Q: What does HSE03 give for TiAl2 (space group Cmmm) (-1% biaxial strain in the (100) plane)?
A: The volume is 15.5 Å³ per atom.
Measurements on unstrained TiAl2 (Cmmm) find a volume of 16.09 Å³/atom (diffraction).

Q: What does mBEEF give for AuInSn (space group P63mc)?
A: The theoretical Eg is 0.00 eV.

Q: What does SCAN give for alpha-O2Pb (-1% uniaxial strain parallel to [100])?
A: The volume is 13.8 Å³ per atom.
When unstrained O2Pb (Pbcn) is measured, the volume is 13.49 Å³/atom (diffraction).

Q: What does LDA give for tetragonal Al4Ga3Sr2Zn (space group P-4m2)?
A: The formation energy is -0.37 eV per atom.

Q: What does RPA@r2SCAN give for rhombohedral AlCNZr (space group R3m)?
A: The formation energy is -0.91 eV per atom.

Q: What does r2SCAN give for triclinic AsCuO4Pb (space group P-1) ((001) in-plane biaxial strain of -1.5%)?
A: The static εr is 12.3.

Task: estimate the PBEsol result for Na2Rh (space group Fm-3m).
Answer: maximum atom-resolved spin moment 0.671 μB

Task: estimate the PBEsol result for monoclinic BiLuO4 (space group C2/c).
Answer: hole effective mass mh* harmonically averaged over directions 2.497 m_e, polycrystalline shear modulus in the Voigt-Reuss-Hill approximation 57.24 GPa, Hill-averaged Young's modulus 151.6 GPa, νH 0.324, longitudinal acoustic velocity (polycrystalline average) 4.731 km s⁻¹ and polycrystalline transverse sound velocity 2.414 km s⁻¹

Q: What does HSE06 give for CaGaAlS4 (space group Cmcm)?
A: The theoretical Eg is 2.80 eV.

Task: estimate the PBEsol result for cubic BiCu4Pd (space group F-43m).
Answer: bulk modulus K 136 GPa

Q: What does PET-OMAD-S (machine-learned potential) give for cubic Ba3MgSe4 (space group Pm-3m)?
A: The polycrystalline shear modulus in the Voigt-Reuss-Hill approximation is 22.30 GPa, the Hill-averaged Young's modulus is 56.65 GPa, the frequency of the highest optical mode at Γ in the computed cell is 145.3 cm⁻¹, the νH is 0.270, the longitudinal acoustic velocity (polycrystalline average) is 3.841 km s⁻¹ and the polycrystalline transverse sound velocity is 2.156 km s⁻¹.

Q: What does PET-OMAD-S+D3(BJ) (machine-learned potential) give for monoclinic BeCd4MgSe2Te4 (space group C2)?
A: The volume is 28.4 Å³ per atom.

Task: estimate the r2SCAN result for monoclinic BePbSn2Te4 (space group P2/m).
Answer: near-Fermi-level density of states (DOS, window half-width ≈ 0.2 eV) 0.084 states/eV per atom

Task: estimate the r2SCAN+rVV10 result for tetragonal AlGeMn2 (space group I4mm).
Answer: avg. Fermi velocity vF 2.119 10⁵ m/s

Task: estimate the r2SCAN result for SrPd2In (space group P63/mmc) (+0.5% uniaxial strain along [11-20]).
Answer: near-Fermi-level density of states (DOS, window half-width ≈ 0.2 eV) 0.460 states/eV per atom, strain energy per atom 0.083 meV/atom and uniaxial stress σ (positive in tension) 0.343 GPa

Task: estimate the r2SCAN result for rhombohedral GaNTi2 (space group R-3m).
Answer: near-Fermi-level density of states (DOS, window half-width ≈ 0.2 eV) 0.404 states/eV per atom and avg. Fermi velocity vF 3.559 10⁵ m/s

Task: estimate the HSE06 result for hexagonal CoNi6Sb (space group P-6m2).
Answer: volume 12.0 Å³ per atom

Q: What does HSE06 give for TbFCl2 (space group C2/c)?
A: The theoretical Eg is 5.62 eV.

Q: What does AM05 give for monoclinic BaCuP3Si2 (space group P2_1/m)?
A: The formation energy is -0.51 eV per atom.

Q: What does PBEsol give for KGaGeBrCl5 (space group P1)?
A: The effective mass of electrons is 0.92 m_e.

Q: What does MACE-MPA-0 (machine-learned potential) give for tetragonal ordered PdIn0.5Al0.5 (space group P4/mmm) (remark: without LO-TO splitting)?
A: The top zone-centre optical mode is 262 cm⁻¹.

Task: estimate the r2SCAN result for tetragonal BaBiFSr (space group P4/nmm) (remark: without LO-TO splitting).
Answer: top zone-centre optical mode 203 cm⁻¹

Task: estimate the HSE06 result for CdAl4Sb4Se (space group R3m).
Answer: volume 29.3 Å³ per atom

Task: estimate the HSE06 result for rhombohedral Cu3PbSn2 (space group R32) (using the Ir3Sn2Pb cell parameters) (remark: doubtful).
Answer: near-Fermi-level density of states (DOS, window half-width ≈ 0.4 eV) 0.301 states/eV per atom

Task: estimate the HSE06 result for trigonal MoN3NbZr (space group P3m1).
Answer: C33 446.2 GPa, C44 171.4 GPa, νH 0.342, longitudinal acoustic velocity (polycrystalline average) 7.539 km s⁻¹, polycrystalline transverse sound velocity 3.695 km s⁻¹ and elastic Debye temperature θD 560.8 K

Task: estimate the mBEEF result for TiSi3C4 (space group P3m1).
Answer: formation energy -0.25 eV per atom

Q: What does rVV10 give for monoclinic NbSe4Ti (space group P2/m)?
A: The lowest ω_opt(Γ) (< 0 if imaginary) is 99.54 cm⁻¹.

Q: What does PBEsol give for orthorhombic ordered InAs0.25Sb0.75 (space group Pmm2) (+2% (001) biaxial strain, out-of-plane dimension fixed)?
A: The strain energy per atom is 7.802 meV/atom and the average in-plane normal stress (+ tensile, − compressive) is 1.800 GPa.

Q: What does HSE06+BSE give for trigonal BeCaHP (space group P3m1)?
A: The index of refraction at 589 nm (excitons included) is 3.261.

Task: estimate the LDA result for LaSc2Cu (space group P4mm).
Answer: bulk modulus K 59 GPa

Q: What does rVV10 give for VF5 (space group Cc) (remark: without LO-TO splitting)?
A: The top zone-centre optical mode is 798 cm⁻¹.

Q: What does MACE-MPA-0 (machine-learned potential) give for hexagonal Hf3ScZr2 (space group P-62m)?
A: The volume is 22.8 Å³ per atom.